Computed values

- Al₃N₂P (space group Imm2), +0.8% (001) biaxial strain: PBEsol volume 13.2 Å³ per atom
- c-BN, +3.6% uniaxial deformation along [001]: HISS volume 5.9 Å³ per atom [experiment: unstrained BN (F-43m): volume 5.91 Å³/atom (diffraction)]
- MgPb4Se5 (space group R3m): rev-vdW-DF2 (remark: doubtful: the cell isn't fully relaxed) formation energy -0.53 eV atom⁻¹
- In₂ZrF₆ (indium zirconium fluoride) (space group C2/m), +2% uniaxial deformation along [100]: PBEsol static dielectric constant ε_0 24.7
- CdSiN₂ (space group I-42d), under 10 GPa: LDA computed band gap 2.21 eV
- Sb₂Se₃ (space group P2₁/m): r²SCAN volume 29.8 Å³ per atom [experiment: Sb2Se3 (Pnma): volume 26.92 Å³/atom (diffraction)]
- BeCu2GeTe4 (space group I-42m), on the lattice of BeCu2SiTe4: PET-OMAD-S (machine-learned potential) (remark: without LO-TO splitting) top zone-centre optical mode 485 cm^-1
- ordered Cs₂CdSn₀.₅Si₀.₅ (space group Amm2): LC-ωPBE+SOC computed band gap 4.16 eV
- B19 WIr, +1.6% biaxial (001) strain at constant perpendicular cell length: LDA DOS within ~0.2 eV of E_F 0.613 states/eV per atom, avg. Fermi velocity v_F 5.880 10⁵ m/s, strain energy 20.00 meV atom⁻¹, average in-plane stress (tensile positive) 13.54 GPa
- ordered Ba₀.₅Ca₀.₅AuSb (space group P-3m1): r²SCAN formation energy -1.01 eV atom⁻¹
- Mg₃Nb₂O₈ (magnesium niobium oxide) (space group R-3m): HSE06+BSE binding energy of the first direct exciton 2.045 eV, lowest dipole-allowed exciton energy 4.496 eV, index of refraction n at a wavelength of 589 nm accounting for electron-hole attraction 1.927
- ordered MgS₀.₄Se₀.₄Te₀.₂ (space group R3m): PBEsol hole effective mass (harmonic mean over directions) 0.469 m_e, shear modulus (VRH average) 14.78 GPa, E_Hill 40.19 GPa, second-order elastic constant C11 70.02 GPa, second-order elastic constant C12 40.05 GPa
- intermetallic Ti₅Cu (space group Cmmm), in the V₅Cu lattice: r²SCAN lowest optical-branch frequency at the BZ center (negative for an imaginary mode) 125.6 cm^-1
- LiCuP₂ (lithium copper phosphide) (space group C2/m): HSE06 computed band gap 0.69 eV
- TiCu3 (space group Pm-3m): MACE-MPA-0 (machine-learned potential) (remark: without LO-TO splitting) top zone-centre optical mode 214 cm^-1
- intermetallic SrIrZnGa (space group R3m): LDA (remark: doubtful: it includes the strain energy of another functional's geometry) formation energy -0.37 eV atom⁻¹
- ordered PbGe₀.₅Si₀.₅O₄ (space group C2/m): PBEsol compression modulus 176 GPa
- ordered In₀.₅Ga₀.₅P₀.₂₅Sb₀.₇₅ (space group Cm), under 3 GPa: OFR2 computed E_g (direct) 0.346 eV
- Cd₅HgSe₄Te₂ (space group P3m1), +4.5% uniaxial deformation along [11-20]: MACE-MPA-0+D3(BJ) (machine-learned potential) lowest optical-branch frequency at the BZ center (negative for an imaginary mode) 14.96 cm^-1
- MgCdZnMoO6 (space group R3): r2SCAN+D3(BJ)-ATM static dielectric constant ε_0 24.3
- intermetallic CaSc₂In₃ (space group P4/mmm): PBEsol compression modulus 58 GPa
- Sn₂HgO₂Cl₂ (space group C2/m): HSE06 computed band gap 2.77 eV
- intermetallic Hf₅Mg (space group P4/mmm): HSE06 computed band gap 0.00 eV
- InGaAl2O6 (space group R-3): r²SCAN formation energy -2.49 eV atom⁻¹